InGaAlN3 (#156) by GGA-PBEsol -> average electron effective mass 0.13 mₑ
BAlN2 (R3m) by GGA-PBEsol -> average electron effective mass 0.42 mₑ
cubic aluminum arsenide, +1% [001] uniaxial strain by GGA-PBEsol -> average electron effective mass 0.31 mₑ; vs measured: unstrained AlAs (F-43m): electron mass 0.71 m_e (low temperature)
Au2S (Pn-3m), at 4 GPa by GGA-PBE -> average electron effective mass 0.25 mₑ
ZrSiC2 (#156), -1.2% [11-20] uniaxial strain by r²SCAN (remark: doubtful) -> average electron effective mass 0.24 mₑ
CaCN2 (R-3m), at 6 GPa by r²SCAN (remark: doubtful) -> average electron effective mass 0.58 mₑ
rubidium iodide (#221), constrained to the CsI lattice by LDA -> average electron effective mass 0.27 mₑ; vs measured: unstrained RbI (phase not stated): electron mass 0.72 m_e (polaron mass, at 5 K or lower, cyclotron resonance)
rock-salt calcium telluride (#225) by revPBE -> average electron effective mass 0.35 mₑ
Rb2NaRhF6 (#225) by r²SCAN -> average electron effective mass 2.06 mₑ
ordered Ga0.25Al0.75As (#156) by GGA-PBEsol -> average electron effective mass 0.10 mₑ
HfSiC2 (#156), -1.6% [1-100] uniaxial strain by GGA-PBE -> average electron effective mass 0.38 mₑ
zinc-blende cadmium telluride (#216) by GGA-PBEsol -> average electron effective mass 0.05 mₑ; vs measured: electron mass 0.11 m_e (zincblende, 300 K)
B2NP (#115) by r²SCAN -> average electron effective mass 0.32 mₑ
ordered RbO3I0.5Br0.5 (#160) by rSCAN -> average electron effective mass 0.59 mₑ
ordered In0.25Al0.75P (#160), constrained to the InAl3As4 lattice by GGA-PBEsol (remark: doubtful) -> average electron effective mass 0.12 mₑ
HfNiGe (#216), -1.2% biaxial strain parallel to (001) by GGA-PBEsol (remark: doubtful) -> average electron effective mass 0.62 mₑ
3C-gallium phosphide by LDA -> average electron effective mass 0.31 mₑ; vs measured: electron mass 0.35 m_e (298 K)
cesium silver antimony chloride double perovskite, +3.6% biaxial strain parallel to (111) by PBEsol+D3 -> average electron effective mass 0.35 mₑ
chalcopyrite copper gallium telluride by GGA-PBEsol -> average electron effective mass 0.04 mₑ
ordered Mg0.5Zn0.5Te (#115), biaxially strained by +1% in the (001) plane, cell otherwise fixed by GGA-PBEsol -> average electron effective mass 0.12 mₑ
magnesium oxide (#225), pressure: 1.5 GPa by GGA-PBE -> average electron effective mass 0.34 mₑ
cubic zinc selenide by GLLB-SC -> average electron effective mass 0.12 mₑ; vs measured: electron mass 0.16 m_e (zone-centre band edge, estimated for 0 K)
hexagonal Li3Sb (P63/mmc) by GGA-PBEsol -> average electron effective mass 0.27 mₑ
rock-salt CaSe (Fm-3m) by optB88-vdW -> average electron effective mass 0.40 mₑ
rock-salt lead selenide, +3% [001] uniaxial strain by WC -> average electron effective mass 0.12 mₑ; vs measured: unstrained PbSe (Fm-3m): electron mass 0.07 m_e (300 K)
rock-salt barium sulfide (#225), +1% biaxial strain parallel to (001) by r²SCAN (remark: doubtful) -> average electron effective mass 0.45 mₑ
zincite (zinc oxide), -1.5% biaxial strain parallel to (0001) by GLLB-SC -> average electron effective mass 0.24 mₑ; vs measured: unstrained ZnO (P63mc): electron mass 0.24 mₑ
rock-salt potassium bromide (#225) by GGA-PBE -> average electron effective mass 0.39 mₑ; vs measured: electron mass 0.7 m_e (polaron mass, low temperature, cyclotron resonance)
ordered In0.5Al0.5N (#166) by revPBE -> average electron effective mass 0.19 mₑ
Sc2GaN3 (I4/mmm) by LDA (remark: doubtful: the gap is so narrow that the bands may be inverted) -> average electron effective mass 0.21 mₑ
ordered AlAs0.5Sb0.5 (#115) by GGA-PBE -> average electron effective mass 0.11 mₑ
Cs2GeH6 (#225) by GGA-PBEsol -> average electron effective mass 0.41 mₑ